ordered AlSe0.5S0.5 in R3m was studied in rev-vdW-DF2, where its elastic constant C13 equals 9.84 GPa, its elastic constant C33 equals 36.04 GPa, its elastic constant C44 equals 9.16 GPa and its Poisson's ratio (Hill average) equals 0.247.
MoRu2 in Cmcm was studied in r²SCAN, where its density equals 11.63 g/cm³, its mean distance to the nearest neighbour equals 2.678 Å, its lattice constant a equals 2.752 Å, its lattice constant b equals 14.19 Å, its lattice constant c equals 4.359 Å and its mean distance from the Ru site to its 12 nearest neighbours equals 2.717 Å.
Within LDA, TiMoTe4 in Pmmn (on the lattice of ZrMoTe4) is found to have a density of states within about 0.4 eV of the Fermi level of 0.771 states/eV per atom.
Within GAM, In2Al5Sb7 in R3m is found to have a calculated band gap of 0.30 eV.
Within LDA, Cu2HgGeTeS2Se in Cm is found to have a density of states within about 0.4 eV of the Fermi level of 0.149 states/eV per atom.
Sn3Si2Ge in Imm2 (-1.5% biaxial strain in the (001) plane) was studied in HSE (remark: without LO-TO splitting), where its highest zone-center phonon equals 400 cm⁻¹.
LiSb3O4Br2 in Amm2 was studied in r²SCAN, where its hole mass (harmonic mean over directions) equals 0.893 m_e.
Within LDA+U, GdOF in P4/nmm is found to have a magnetic moment of 2.33 μB per atom.
Within HSE12, KNaTeBr4Cl2 in C2 is found to have a volume of 35.8 Å³ per atom.
Ca2LaSi6 in P6/mmm was studied in r²SCAN, where its volume equals 20.9 Å³ per atom.
Within HSE, HfZrRuZn in I4/mmm (cell parameters taken from HfNbRuZn) is found to have a lowest optical phonon at the zone centre (negative if imaginary) of 104.5 cm⁻¹.
Fr2YInI6 in Fm-3m was studied in SOGGA11, where its elastic constant C11 equals 0.36 GPa, its elastic constant C12 equals 7.21 GPa and its elastic constant C44 equals 3.74 GPa.
Within HISS, YCd2AsO6 in R3 (remark: without LO-TO splitting) is found to have a highest zone-center phonon of 790 cm⁻¹.
Mo2NiRh in Pmm2 was studied in AM05, where its volume equals 13.5 Å³ per atom.
Within PET-OMat-S (machine-learned potential), SrMgPd2Zn2 in P-3m1 is found to have a shear modulus (Hill average) of 22.39 GPa, a Young's modulus (Hill average) of 59.05 GPa, an elastic constant C11 of 109.3 GPa, an elastic constant C12 of 62.13 GPa, an elastic constant C13 of 29.77 GPa and an elastic constant C33 of 61.88 GPa.
Within GGA-PBEsol, InP in P42/mnm is found to have a volume of 26.8 Å³ per atom. Measurements on InP (F-43m) find a volume of 25.41 Å³/atom (diffraction).
ordered Sn0.25Ge0.75 in P3m1 (uniaxially strained by -2% along [11-20]) was studied in MACE-MPA-0 (machine-learned potential), where its energy relative to the unstrained cell equals 2.648 meV/atom and its uniaxial stress, positive in tension equals -1.623 GPa.
BaCaCu2Si2 in P-3m1 was studied in MACE-MPA-0 (machine-learned potential), where its lowest optical phonon at the zone centre (negative if imaginary) equals 78.60 cm⁻¹.
Zn5NiO6 in C2/m was studied in PBEsol+DMFT, where its largest lasting moment of a d shell in the paramagnet equals 1.887 μB and its largest instantaneous moment of a d shell equals 1.915 μB.
Cu2CdVS2Se2 in Fmm2 was studied in r²SCAN, where its formation energy equals -0.62 eV per atom.
ordered Mg0.25Cd0.25Zn0.5 in I4/mmm was studied in GGA-PBEsol, where its density of states within about 0.2 eV of the Fermi level equals 0.316 states/eV per atom, its shear modulus (Hill average) equals 13.81 GPa, its Young's modulus (Hill average) equals 38.58 GPa, its elastic constant C11 equals 95.66 GPa, its elastic constant C12 equals 35.11 GPa and its elastic constant C13 equals 55.40 GPa.
Within GGA-PBEsol, LaCN2I in P21/m (remark: doubtful: two programs disagree under PBEsol) is found to have an electron effective mass of 1.41 electron masses.
Within G0W0+BSE, CuBC4N4 in P-43m (-1.6% (001) biaxial strain) is found to have a binding energy of the lowest direct exciton of 1.542 eV, an energy of the lowest bright exciton of 3.791 eV and a refractive index at 589 nm with excitons of 1.915.
Within rVV10, ordered Mg1.5Zn0.5CuSi in P3m1 is found to have a volume of 16.8 Å³ per atom.